* Sn4S2TeSe in Pm, at 6 GPa: PBEsol largest Se–ligand distance in the first coordination shell 2.762 Å, relative volume change -11.65 %
* TiIrBr6 in No. 5: r2SCAN maximum local spin moment 0.871 μ_B
* RuSn2 in No. 140, 20 GPa: PBEsol density of states N(E) averaged over approximately E_F ± 0.2 eV 0.560 states/eV per atom
* Rh4SnAs in No. 166: PBEsol ΔH_f -0.26 eV atom⁻¹
* Mo3Ru5 in No. 25, -1.5% (001) biaxial strain: PBE calculated band gap 0.00 eV
* wurtzite CdTe in P63mc: HSE06@PBE calculated band gap 1.30 eV [expt.: CdTe (P63mc): band gap = 1.47 eV (film, UV-Vis absorption)]
* HfZrCN in No. 10, ε = -1.5% along [001], all other strain components zero: MS2 density of states N(E) averaged over approximately E_F ± 0.2 eV 0.239 states/eV per atom
* ordered Ge1.5Si1.5N4 in No. 146: PET-OMat-S (machine-learned potential) ΔH_f -0.54 eV atom⁻¹
* BiSb3Se6 in No. 160: PBE+D3 volume per atom 27.7 Å3/atom
* RbLuAsI in No. 160, 4 GPa: revPBE electron effective mass m* 0.74 m_e
* WVSe2Te2 in No. 187: rev-vdW-DF2 volume per atom 22.7 Å3/atom
* HfRu3AlN3 in No. 187, at the lattice parameters of HfTi3AlN3: LAK density of states N(E) averaged over approximately E_F ± 0.4 eV 0.491 states/eV per atom